Calculated properties

formula & space group & expt. & functional & volume [Å³ per atom] \\
\hline
tetragonal F₆HgZr & I4₁/amd & - & DFT-r2SCAN & 13.1 \\
triclinic Li₃NaO₅W & P-1 & - & DFT-r2SCAN & 9.7 \\
hexagonal AgAsSr & P6₃/mmc & volume = 24.55 Å³/atom (diffraction) & DFT-r2SCAN & 24.9 \\
trigonal Br₆MoRbV & P3m1 & - & r²SCAN+U+rVV10 & 33.3 \\